First-principles data

1. K₂HOCl (P2₁/m), +1% uniaxial strain along [001]: HSE06 calculated direct gap E_g,dir 5.489 eV
2. Ga₂Al₃PSb₄ (R3m): WC (remark: doubtful: it includes the strain energy of another functional's geometry) heat of formation -0.18 eV atom⁻¹
3. LuHI (R-3m): rVV10 lowest zone-center optical phonon frequency (negative if imaginary) 47.55 cm⁻¹
4. Ca₂RuPtO₆ (C2/m): PBEsol+DMFT largest paramagnetic-state d-shell local moment at long times 1.675 μB, largest instantaneous d-shell magnetic moment 2.050 μB
5. LaLuO3 (Pnma): PBEsol+D3(BJ) calculated energy band gap 4.10 eV; vs measured: optical gap 5.6 eV (at an unstated temperature, on a single crystal)
6. Sc₂NiAs (Amm2), -1% biaxial strain in the (001) plane: r2SCAN longest Sc–X distance (X = first-shell neighbor) 2.949 Å, strain along the (001) plane normal 0.712 %
7. Zn₅S₃TeSe (P1): SOGGA11 average volume per atom 22.5 Å³ per atom
8. In₂Al₂P₃As (R3m), +1.5% biaxial strain in the (0001) plane: GFN1-xTB (tight binding) lowest zone-center optical phonon frequency (negative if imaginary) 23.92 cm⁻¹
9. Ca₂HgGe (I4/mmm): MACE-MPA-0 (machine-learned potential) (remark: doubtful) highest zone-center phonon frequency of the computed cell 178.9 cm⁻¹
10. Nb₃Rh (Fm3̄m): r2SCAN electronic density of states near the Fermi level (within about 0.2 eV) 0.632 states/eV per atom, arithmetic mean of the Voigt and Reuss shear moduli 84.19 GPa, aggregate Young's modulus Y (VRH) 222.6 GPa, energy per atom referenced to the Pm3̄n structure 79.91 meV per atom, ν_VRH 0.322, v_L (polycrystal) 5.816 km s⁻¹
11. NaLiIn₂Te₄ (I4̄): r2SCAN+D3(BJ) average volume per atom 35.2 Å³ per atom
12. Cu₂InGaSe₄ (I4̄): HISS+SOC calculated direct gap E_g,dir 1.581 eV
13. Hg2Zn2Se3Te (C2): MACE-MPA-0 (machine-learned potential) heat of formation -0.42 eV atom⁻¹
14. MgTi2Cr (P4/mmm): RPA@r2SCAN heat of formation 0.08 eV atom⁻¹
15. K₂N₃Br (P4/mbm): optB88-vdW average volume per atom 20.8 Å³ per atom
16. MgAl₂GeN₄ (I4̄2m): PBEsol ε_s 8.7
17. InGa2TeSe2 (P3m1), +2.4% biaxial strain in the (0001) plane: rVV10 elastic strain energy 7.714 meV per atom, mean biaxial stress (tension positive) 1.694 GPa
18. Zr₃V₃SiAs₂ (P6̄2m): PBEsol average volume per atom 16.1 Å³ per atom
19. Li₂InGaO₄ (I4̄), at 6 GPa: PET-OMat-S+D3(BJ) (machine-learned potential) average volume per atom 11.2 Å³ per atom
20. SiSe₂ (I4̄2d), at 6 GPa: r2SCAN a-axis lattice constant 5.303 Å, c 9.489 Å, density 4.631 g cm⁻³, nearest-neighbor distance averaged over all atoms 2.259 Å, min. Se–1NN distance 2.259 Å, longest Se–X distance (X = first-shell neighbor) 2.259 Å; vs measured: SiSe2 (phase not stated) at ambient pressure: density 3.665 g/cm³
21. Ta₂NbMo₃ (P4/mmm): LAK electronic density of states near the Fermi level (within about 0.2 eV) 0.768 states/eV per atom
22. YPtNi (Imma): r2SCAN a-axis lattice constant 5.103 Å, cell length b 5.433 Å, c 7.294 Å, density 11.26 g cm⁻³, nearest-neighbor distance averaged over all atoms 2.714 Å
23. τ-MnAl (P4/mmm), -2.4% biaxial strain in the (110) plane: rev-vdW-DF2 average volume per atom 12.6 Å³ per atom
24. Cu₂ScAlO₄ (R3̄m), 1 + 1 superlattice: PBEsol (remark: doubtful: two programs disagree under PBEsol) hole effective mass (harmonic mean over directions) 1.079 m_e
25. Mg2GeO4 (P-3m1): rigid-ion Morse (force field) average volume per atom 11.4 Å³ per atom; vs measured: Mg2GeO4 (Fd-3m): volume 10.01 Å³/atom (diffraction)
26. A15 Nb₃Te: PBEsol heat of formation -0.24 eV atom⁻¹
27. Ca₂Y₄PtAu₅ (I4/mmm): revTPSS electronic density of states near the Fermi level (within about 0.4 eV) 0.603 states/eV per atom
28. CaYIr2Ga (Imm2): OFR2 average volume per atom 19.8 Å³ per atom
29. Mg4Pd2SnGe (P-6m2): PET-MAD-S 1.6 (machine-learned potential) arithmetic mean of the Voigt and Reuss shear moduli 34.53 GPa, aggregate Young's modulus Y (VRH) 89.59 GPa, stiffness matrix element C11 140.4 GPa, stiffness matrix element C12 81.68 GPa, stiffness matrix element C13 29.96 GPa, stiffness matrix element C33 116.3 GPa
30. Ba₂Mn₂FeCoP₄ (C222): PBEsol electronic density of states near the Fermi level (within about 0.4 eV) 0.784 states/eV per atom, arithmetic mean of the Voigt and Reuss shear moduli 58.62 GPa, aggregate Young's modulus Y (VRH) 146.0 GPa, highest zone-center phonon frequency of the computed cell 435.5 cm⁻¹, BaMnCoP₂–BaMnFeP₂ mixing energy (I4̄m2 endmembers as reference) -2.249 meV per atom, ν_VRH 0.245
31. Cs₂RbKCl₄ (P2/m): r2SCAN+D3(BJ) ε_s 5.0
32. Sr2AuAs (Fm-3m): M06 calculated energy band gap 1.26 eV